With PET-MAD-S 1.6 (machine-learned potential), we obtain for SnWO5 [Pmn21, No. 31] a mean atomic volume of 14 Å^3/atom.
Calculations on WMoS2Se2 [P3m1, No. 156] (pressurized to 1 GPa) with PBE+D3(BJ) yield a mean atomic volume of 18 Å^3/atom.
Calculations on Ag2BiPO6 [R3, No. 146] (uniaxial strain ε = -1.2% along [0001]) with LDA yield a mean atomic volume of 12 Å^3/atom.
Calculations on Ag3Au5 [I4/mmm, No. 139] with SevenNet-l3i5 (machine-learned potential) yield a mean atomic volume of 18 Å^3/atom.
Calculations on face-centered cubic cadmium with LDA yield a mean atomic volume of 20 Å^3/atom. When Cd (P63/mmc) is measured, the volume is 21.59 Å³/atom (diffraction).
Calculations on Ni7Zn6Ge2 [Fd-3m] with PBE yield a mean atomic volume of 13 Å^3/atom.
With PBE, we obtain for gamma-pentaniobium trisilicide (pressurized to 4 GPa) a mean atomic volume of 16 Å^3/atom. Experiment gives Nb5Si3 (I4/mcm) at ambient pressure a volume of 16.03 Å³/atom (diffraction).
Calculations on Pb2SSe [Pmm2] with PET-OMat-S (machine-learned potential) yield a mean atomic volume of 29 Å^3/atom.